Simulation summary

## cubic Rb₂SiF₆ (Fm-3m, no. 225), uniaxially strained by -0.5% along [001]
DFT (PBE) results
strain energy: -0.021 meV atom⁻¹
uniaxial stress σ (positive in tension): -0.101 GPa

## Sn (Imma, no. 74)
r2SCAN meta-GGA results
average volume per atom: 27.6 A^3/atom
experimental value: Sn (I41/amd): volume 27.06 Å³/atom (298 K, diffraction)